Calculated properties

DFT-PBEsol gives GeSn5N8 (F-43m) an atomic volume of 12.7 A^3/atom.
MACE-MPA-0 (machine-learned potential) gives HfZr2GeS8 (P-4m2, #115) an atomic volume of 20.6 A^3/atom.
DFT-PBEsol predicts that θ-aluminum oxide (C2/m, #12) has a lattice constant a of 11.83 Å, a unit cell dimension b of 2.923 Å, a lattice parameter c of 5.641 Å, a volumetric mass density of 3.580 g/cc, an average distance from each atom to its closest neighbor of 1.794 Å and a conventional unit cell angle β of 104.1 deg. As measured, Al2O3 (C2/m) has a = 11.795, b = 2.91, c = 5.621 Å (powder, diffraction structure refinement, on the paper's own axes) and a density of 3600 kg/m³ (θ, approximate value).
rigid-ion Morse (force field) predicts that LiCu3Al4O8 (C2) (-1.5% biaxial strain in the (010) plane, other dimensions held) has an energy relative to the unstrained structure of 6.085 meV atom⁻¹ and a direction-averaged in-plane stress σip (positive for tension) of -7.014 GPa.
DFT (LDA) predicts that YAu2Tl (Fm-3m) (at 0.5 GPa) has an atomic volume of 20.2 A^3/atom.
DFT-PBE predicts that strontium subnitride (R-3m, #166) (uniaxial strain ∥ [0001]: +1%) has a calculated bandgap energy of 0.00 eV.
WC predicts that VHfCN (R3m, #160) has a D(E) averaged from about 0.2 eV below to about 0.2 eV above EF of 0.437 states/eV per atom and an average vF of 4.112 10⁵ m/s.
GFN1-xTB (tight binding) gives beta-silicon nitride an electron band mass of 1.26 m0. When Si3N4 (amorphous) is measured, the electron mass is 0.5 m_e (film, approximate value).